Calculated properties

ZrV4Mo (space group F-43m) | rev-vdW-DF2 | volume per atom: 15.1 Å3/atom
CsF6HgY (space group P312), +2% strain applied along the [0001] axis | DFT-LDA | volume per atom: 20.6 Å3/atom
NiRuTiZn (space group Pmmm) | optPBE-vdW | volume per atom: 13.5 Å3/atom
Mn2Sb2Sr (space group P-3m1), (0001) in-plane biaxial strain of +1% | HSE (remark: not the ground state; doubtful: it relaxed to a cell whose proportions differ from the given one's by over 8%) | volume per atom: 30.0 Å3/atom
GeTiV (space group P4/nmm) | SG4 | volume per atom: 14.7 Å3/atom
Al2Co5FeV4 (space group I4/mmm) | r²SCAN | volume per atom: 11.8 Å3/atom
BaCaSe2 (space group P4/mmm) | r²SCAN | volume per atom: 32.1 Å3/atom
Mg2Y3Sc (space group P4/mmm), +3% uniaxial strain along [100] | PET-OMAD-S (machine-learned potential) | volume per atom: 26.9 Å3/atom
Mo3Ni (space group Cmmm) | MACE-MPA-0 (machine-learned potential) | volume per atom: 14.6 Å3/atom
BrHHfTe (space group Cm) | optB88-vdW | volume per atom: 21.3 Å3/atom
RbScGeCl6 (space group P312), -1.5% biaxial strain in the (10-10) plane | MACE-MPA-0 (machine-learned potential) | volume per atom: 32.5 Å3/atom
tellurium dioxide (TeO2) (space group Pmc21) | r2SCAN+D3(BJ) | volume per atom: 15.4 Å3/atom; vs measured: TeO2 (P41212): volume = 14.70 Å³/atom (diffraction)
Au5Cr (space group P2/m) | MACE-MPA-0 (machine-learned potential) (remark: not the ground state) | volume per atom: 17.8 Å3/atom
Al2Ga2Se3Te3 (space group Cm) | r2SCAN+rVV10 | volume per atom: 26.0 Å3/atom
GaIn4N5 (space group R3m) | PET-MAD-S 1.6 (machine-learned potential) | volume per atom: 14.7 Å3/atom
WPd2 (space group Immm), +3% biaxial strain in the (001) plane | r2SCAN-L | volume per atom: 15.7 Å3/atom
CInLa (space group P4/nmm) | HSE | volume per atom: 24.5 Å3/atom
B2Rh2Sr (space group Fddd) | GGA-PBEsol | volume per atom: 14.8 Å3/atom; vs measured: volume = 15.02 Å³/atom (diffraction)
CdSi2SrZn2 (space group P-3m1) | PET-OMat-S (machine-learned potential) | volume per atom: 20.9 Å3/atom
Au2MgYZn2 (space group P-3m1) | HSE12s | volume per atom: 19.3 Å3/atom
Al2TeSe4 (space group I4/m) | r²SCAN | volume per atom: 26.9 Å3/atom
FeGa2O4 (space group P-3m1) | r2SCAN+rVV10 | volume per atom: 11.1 Å3/atom
Ir3NiSi2 (space group P-4m2) | DFT-LDA | volume per atom: 13.9 Å3/atom
CsH4Po4Rb3 (space group Imm2) | DFT-LDA | volume per atom: 32.0 Å3/atom